First-principles data

1. ordered PbS0.5Se0.5 (P4/nmm): rev-vdW-DF2 atomic volume 27.9 A^3/atom
2. thiospinel CuNi2S4: GGA-PBE atomic volume 15.8 A^3/atom
3. rock-salt ZrN (Fm-3m): GGA-PBEsol (remark: doubtful) atomic volume 11.8 A^3/atom [experiment: volume = 11.99 Å³/atom (diffraction)]
4. Ti2NbW3Al10 (P4mm), +3% biaxial strain in the (110) plane, other dimensions held: PET-OMAD-S (machine-learned potential) energy relative to the unstrained structure 27.78 meV atom⁻¹, average in-plane stress (σxx + σyy)/2 (tensile > 0) 9.017 GPa
5. C1 Ga2 O1 (P-6m2), lattice parameters set to Al2CO values: GGA-PBEsol average nearest-neighbor distance 1.994 Å, ⟨dNN⟩ (Ga site, 5-fold coordination) 2.010 Å
6. Al1 As1 Ga1 N1 (P3m1), lattice parameters set to GaAlNP values: PET-OMAD-S (machine-learned potential) lowest ω_opt(Γ) (< 0 if imaginary) 83.26 cm^-1
7. Li1 Mn4 Na1 S8 (F-43m): GGA-PBEsol atomic volume 17.3 A^3/atom
8. cubic tantalum carbide: revPBE formation energy from the elements -0.65 eV/atom [experiment: formation enthalpy = -0.7467 eV/atom (298 K)]
9. MgI2 (R-3m), +1.5% biaxial strain in the (0001) plane: PET-OMat-S+D3(BJ) (machine-learned potential) (remark: without LO-TO splitting) highest Γ-point phonon frequency 258 cm^-1
10. Ag1 As1 Ca1 (P-62m), +1.6% equibiaxial strain in (0001), other strain components zero: GGA-PBE energy relative to the unstrained structure 4.570 meV atom⁻¹, average in-plane stress (σxx + σyy)/2 (tensile > 0) 2.080 GPa
11. C2 Si1 Zr1 (P3m1), P3m1 atomic arrangement with 25% mixed pairs: GGA-PBE atomic volume 13.5 A^3/atom
12. Ga1 P6 Sb1 (R3m), (0001) plane strained biaxially by +1%: PET-OMAD-S (machine-learned potential) atomic volume 18.9 A^3/atom